{"compound": "bismuth orthoarsenate (BiAsO4)", "space_group": "I41/amd", "method": "r2SCAN+rVV10", "hole self-trapping energy [eV]": 0.14, "depth of the self-trapped hole's level [eV]": 1.04}
{"compound": "Y2ScIrW2O12", "space_group": "P21", "method": "r2SCAN", "shear modulus [GPa]": 82, "Young's modulus [GPa]": 213}
{"compound": "Mg4NbV4P15O48", "space_group": "P1", "method": "r2SCAN+U", "density [g/cm³]": 3.06, "energy above competing phases [meV/atom]": 40}
{"compound": "VTcSi4", "space_group": "Cmmm", "system": "H interstitial (H_i)", "method": "r2SCAN", "binding energy of one added H atom [eV]": -1.37, "volume that one added H atom takes up [Å³]": 3.3, "change of the cell's net moment with one H atom added [μB]": 0.00}
{"compound": "bismuthinite (bismuth sulphide)", "method": "r2SCAN+rVV10", "bulk modulus [GPa]": 36, "lab value": "bulk modulus = 36.6 GPa (pressure-volume equation of state)"}
{"compound": "Li4Zn3S5", "space_group": "P-4m2", "method": "r2SCAN", "density [g/cm³]": 3.07, "energy above competing phases [meV/atom]": 26, "cohesive energy [eV/atom]": 3.35}
{"compound": "GdBi30CrSe40S8", "space_group": "P1", "method": "r2SCAN+rVV10", "density [g/cm³]": 6.87, "energy above competing phases [meV/atom]": 70, "cohesive energy [eV/atom]": 3.17}
{"compound": "Dy2Ru2Sn", "space_group": "C2/c", "method": "r2SCAN", "energy of formation [eV/atom]": -0.6}
{"compound": "Mn3Fe3Si2P", "space_group": "P-62m", "system": "double counting: fixed, kelvin: 600", "method": "r2SCAN+DMFT at 600 K with a fixed double counting, paramagnetic", "paramagnet's gap by DMFT [eV]": 0.0, "paramagnet's largest lasting local moment along one axis by DMFT [μB]": 2.46, "largest instantaneous local moment along one axis by DMFT [μB]": 2.88}
{"compound": "Tm4Rh7Ge6", "space_group": "Im-3m", "method": "r2SCAN", "volume [Å³/atom]": 17}
{"compound": "Nb2TeSe3I4", "space_group": "Pc", "method": "G₀W₀@r2SCAN (with r2SCAN's spin-orbit coupling added)", "calculated least direct gap by G0W0 with spin-orbit coupling [eV]": 1.55, "calculated excess of the least direct gap over the band gap by G0W0 with spin-orbit coupling [eV]": 0.00}
{"compound": "vanadium diantimonide (VSb2)", "space_group": "I4/mcm", "system": "NM calculation", "method": "r2SCAN", "energy of formation [eV/atom]": -0.1}
{"compound": "AcNiC2", "space_group": "P41", "method": "r2SCAN", "energy of formation [eV/atom]": -0.2}
{"compound": "SrAcAlTiO6", "space_group": "P4/nmm", "system": "(211) surface", "method": "r2SCAN", "surface energy [J/m2]": 1.4}
{"compound": "ThOs2P2", "space_group": "C2/c", "method": "r2SCAN", "net moment [μB/atom]": 0.0}
{"compound": "magnesium monoxide (MgO)", "space_group": "R-3m", "method": "r2SCAN", "volume [Å³/atom]": 9, "lab value": "MgO (Fm-3m): volume = 9.34 Å³/atom (296 K, diffraction)"}